Simulation summary

r²SCAN gives trigonal WMoTa2S8 (space group P3m1, #156) (biaxial ε_∥ = -0.5%, (0001) plane) (remark: doubtful) an average DOS within approximately ±0.4 eV of the Fermi level of 0.304 states/eV per atom. LDA gives MoReS4 (space group C2/m) an average DOS within approximately ±0.4 eV of the Fermi level of 0.427 states/eV per atom. r²SCAN gives trigonal Ti3Ta3Ru4Cu2 (space group P-3m1, #164) (remark: doubtful: the average over energy may be far from the value at the Fermi level itself, and can even change the other way) an average DOS within approximately ±0.4 eV of the Fermi level of 0.509 states/eV per atom. GGA-PBEsol predicts that trigonal Au3Cu5Sn8 (space group P-3m1, #164) has an average DOS within approximately ±0.4 eV of the Fermi level of 0.350 states/eV per atom. LDA gives trigonal TaVN2 (space group P3m1, #156) (-2% strain applied along the [0001] axis) an average DOS within approximately ±0.4 eV of the Fermi level of 0.561 states/eV per atom. GGA-PBE gives hexagonal YCo4B (space group P6/mmm, #191) (ferromagnetic) an average DOS within approximately ±0.4 eV of the Fermi level of 1.142 states/eV per atom, a spin polarization near E_F of -58.04 % and a largest local spin magnetic moment μ_spin of 1.659 μB. Measurements on YCo4B (P6/mmm) find an ordered moment of 1.6 μB (powder, for Co, neutron diffraction). GGA-PBEsol gives orthorhombic HfVTi2O8 (space group Cmm2, #35) (biaxial ε_∥ = +0.5%, (100) plane) (remark: doubtful: the average over energy may be far from the value at the Fermi level itself, and can even change the other way) an average DOS within approximately ±0.4 eV of the Fermi level of 0.280 states/eV per atom. PW91 predicts that rhombohedral TiNb5N6 (space group R32, #155) has an average DOS within approximately ±0.4 eV of the Fermi level of 0.304 states/eV per atom.